We ran GGA-PBEsol on cubic Hf4C3N (Pm-3m) and found that its average DOS within approximately ±0.2 eV of the Fermi level is 0.184 states/eV per atom.

We ran r2SCAN meta-GGA on Rh2PdAuNi4Ge4 (I4mm) and found that its average DOS within approximately ±0.4 eV of the Fermi level is 0.299 states/eV per atom, its highest phonon frequency at q = 0 for the cell used in the calculation is 309.6 cm^-1 and its alloy formation enthalpy from the P4mm parent compounds RhPdNi2Ge2 and RhAuNi2Ge2 is -5.379 meV/atom.

When Cs3F2Br (P-3m1) (-1.5% biaxial strain in the (10-10) plane) is calculated with r2SCAN meta-GGA, the static k value is 7.4.

We ran r2SCAN+D3(BJ)-ATM on WC-type ZrS and found that its mean atomic volume is 17.7 Å^3/atom. When ZrS (P4/nmm) is measured, the volume is 19.88 Å³/atom (diffraction).

We ran r2SCAN+D3(BJ) on trigonal Hf5S3Se5Te2 (P3m1) (biaxial ε_∥ = +3%, (0001) plane) and found that its lattice parameter along the a axis is 3.863 Å, its lattice parameter c is 30.78 Å, its D_calc is 6.841 g/cc, its average nearest-neighbor distance is 2.678 Å, its minimum first-shell distance around Te is 2.883 Å and its maximum first-shell Te–neighbour separation r_max is 2.883 Å.

When PdF4 (Fdd2) is calculated with r2SCAN meta-GGA (remark: without LO-TO splitting), the maximum zone-center phonon frequency (no LO-TO splitting) is 669 cm^-1.

We ran rev-vdW-DF2 on rhombohedral Li4NCl (R-3m) (biaxial ε_∥ = +1%, (0001) plane) and found that its mean atomic volume is 13.1 Å^3/atom.

We ran GGA-PBEsol on hexagonal La2AuCuGe2 (P-6m2) and found that its heat of formation is -0.77 eV atom⁻¹.

When tetragonal BaAgGa3 (I4mm) is calculated with HSE06 hybrid DFT, the mean atomic volume is 23.3 Å^3/atom.

We ran OFR2 on cubic HfFeIrIn (F-43m) (+2.4% biaxial (110) strain at constant perpendicular cell length) and found that its average DOS within approximately ±0.2 eV of the Fermi level is 0.267 states/eV per atom, its mean carrier speed at the Fermi energy is 2.129 10⁵ m/s, its energy difference ΔE with respect to the unstrained lattice is 24.68 meV/atom and its mean in-plane normal stress in the tension-positive convention is 10.18 GPa.

When cubic Ba2ZrSnO6 (Fm-3m) is calculated with GGA-PBEsol, the computed E_g^dir is 4.156 eV. Experimentally, BaZr0.5Sn0.5O3 (alloy, Pm-3m) has a band gap of 4.2 eV (UV-vis diffuse reflectance at room temperature).

When trigonal Ba2SH2 (P-3m1) (pressurized to 8 GPa) is calculated with BLYP, the computed E_gap is 2.26 eV.

We ran rVV10 on rucklidgeite (PbBi2Te4) (R-3m) and found that its heat of formation is -0.28 eV atom⁻¹. Experiment gives it a formation enthalpy of -168.5 kJ/mol (298 K).

When orthorhombic BaSr2CaO4 (Cmmm) (biaxial ε_∥ = -1.6%, (001) plane) is calculated with DFT-LDA, the energy difference ΔE with respect to the unstrained lattice is 5.430 meV/atom and the mean in-plane normal stress in the tension-positive convention is -3.384 GPa.

When zinc-blende SiGe (pressurized to 4.5 GPa) is calculated with HSE06+BSE, the n at 589 nm including e–h interaction is 4.409.

We ran r2SCAN-L on rhombohedral BaAsH (R3m) (keeping the BaPH lattice) and found that its computed E_g^dir is 1.217 eV.

When tetragonal RhCoP (P4/nmm) is calculated with GGA-PBEsol, the lowest zone-center optical phonon frequency (negative if imaginary) is 113.0 cm^-1.

We ran GGA-PBEsol on LiO (P42/mnm) (+0.8% uniaxial strain along [100]) and found that its lowest zone-center optical phonon frequency (negative if imaginary) is 115.8 cm^-1.

We ran r2SCAN meta-GGA on trigonal Cd3Zn3S5Se (P3m1) (remark: without LO-TO splitting) and found that its maximum zone-center phonon frequency (no LO-TO splitting) is 336 cm^-1.

When InGaAsSb (P4mm) (+1.5% biaxial strain in the (001) plane) is calculated with SevenNet-0 (machine-learned potential), the energy difference ΔE with respect to the unstrained lattice is 1.008 meV/atom and the mean in-plane normal stress in the tension-positive convention is 0.409 GPa.

We ran GGA-PBEsol on NaAuICl (R3m) and found that its direction-averaged hole mass m_h (harmonic mean) is 1.167 m_0, its C11 is 11.68 GPa, its C12 is 7.82 GPa, its C13 is 13.56 GPa and its C33 is 52.66 GPa.

We ran HISS+SOC on monoclinic In4As2NP (Cm) (under uniaxial strain of +3% in the [001] direction) and found that its energy difference ΔE with respect to the unstrained lattice is 6.454 meV/atom and its σ_uniaxial (tensile > 0) is 2.918 GPa.

When tellurantimony (Sb2Te3) (under uniaxial strain of -0.8% in the [1-100] direction) is calculated with r2SCAN+D3(BJ), the mean atomic volume is 32.6 Å^3/atom. In the lab, unstrained Sb2Te3 (R-3m) shows a volume of 31.97 Å³/atom (302 K, diffraction).

When tetragonal AgGa2SbTe2 (I-4m2) is calculated with r2SCAN meta-GGA, the mean atomic volume is 30.2 Å^3/atom.

We ran MACE-MPA-0 (machine-learned potential) on delafossite AgInO2 (R-3m) and found that its mean atomic volume is 15.6 Å^3/atom. Experimentally, it has a volume of 14.63 Å³/atom (diffraction).

When cubic Hf3Ge (Pm-3m) is calculated with GGA-PBEsol, the average DOS within approximately ±0.2 eV of the Fermi level is 0.881 states/eV per atom, the mean carrier speed at the Fermi energy is 3.771 10⁵ m/s, the intraband plasma frequency ω_p (isotropic average) is 4.616 eV and the orientationally averaged ρλ figure of merit is 11.20 10⁻¹⁶ Ω m².

We ran DFT-LDA on Rb2NaTlI4 (P2/m) and found that its average electron effective mass is 0.45 m_0.

When orthorhombic PtAsO2F6 (Cmmm) is calculated with r2SCAN+D3(BJ), the heat of formation is -1.15 eV atom⁻¹.

We ran TASK on SrSb2Sc2O7 (R32) and found that its average electron effective mass is 1.64 m_0.

When trigonal In2Ga5AlP8 (P3m1) is calculated with GGA-PBEsol, the direction-averaged hole mass m_h (harmonic mean) is 0.322 m_0, the shear modulus (VRH average) is 43.82 GPa, the isotropic Young's modulus in the Voigt–Reuss–Hill (VRH) scheme is 110.9 GPa, the C11 is 141.2 GPa and the C12 is 51.46 GPa.

When orthorhombic CsCuSe (Cmcm) is calculated with HSE06 hybrid DFT, the mean atomic volume is 37.8 Å^3/atom.

We ran PBEsol+DMFT on YNiB2 (Amm2) (at 6 GPa) and found that its computed E_gap is 0.00 eV.